Calculated properties

Compound & Symmetry & measured & Method & Volume [Å³/atom] \\
\hline
Li2TiO3 & Cmc21 & Li2TiO3 (C2/c): volume = 8.86 Å³/atom (diffraction) & r²SCAN & 11 \\